Calculated properties

| compound | space group | case | experimental value | theory | remark | result |
|---|---|---|---|---|---|---|
| Y2ScInN4 | Pmmm | - | - | PET-MAD-S 1.6 (machine-learned potential) | - | ΔH$_{f}$ -1.50 eV per atom |
| Cs4BiTaCl12 | R-3m | -1% biaxial strain in the (0001) plane | - | r2SCAN+D3(BJ)-ATM | - | average volume per atom 31.7 Å^3/atom |
| WMoSe4 | P-6m2 | +3% biaxial strain in the (0001) plane | - | PET-OMat-S+D3(BJ) (machine-learned potential) | - | average volume per atom 20.8 Å^3/atom |
| Li3VO4 | Pmn21 | at 6 GPa | - | PBEsol | doubtful | CBM effective mass 8.49 m_e |
| MgCl$_{2}$ | - | isolated sheet, on the lattice of MgBr2 | - | HSE06@PBE | - | calculated VBM–CBM gap 6.96 eV |
| TiNbCu4 | F-43m | - | - | LDA | - | ΔH$_{f}$ 0.05 eV per atom |
| hcp Cd | P63/mmc | - | - | PBE | - | resistivity–mean free path product in the basal plane 11.06 10⁻¹⁶ Ω m²; product of resistivity and electron mean free path along the c direction 10.16 10⁻¹⁶ Ω m² |
| ordered W$_{0.5}$Mo$_{0.5}$S$_{2}$ | P$\bar{6}$m2, #187 | +2% uniaxial strain along [11-20] | unstrained W0.5Mo0.5S2 (alloy, P63/mmc): band gap 1.4 eV (photoluminescence at ambient conditions) | GW (G0W0@PBE) | - | calculated VBM–CBM gap 1.23 eV |
| TiSn3S4Te4 | R3m | - | - | PBEsol | - | average volume per atom 27.6 Å^3/atom |
| Pb2MnB2O6 | P21/c | - | - | PBE+U | - | ΔH$_{f}$ -2.22 eV per atom |
| ordered Si$_{0.5}$Sn$_{0.5}$ | Cm, #8 | - | - | PBE | - | calculated density 4.385 g/cc; avg. NN distance r$_{NN}$ 2.545 Å; cell parameter a 22.27 Å; b-axis lattice constant 4.254 Å; cell parameter along the c axis 7.470 Å; lattice parameter β (conventional cell) 109.5 ° |
| Ca$_{2}$ZrSnO$_{6}$ | P4/mmm, #123 | - | - | PBE | doubtful | directional harmonic mean hole mass ⟨1/m$_{h}$*⟩⁻¹ 1.438 m_e |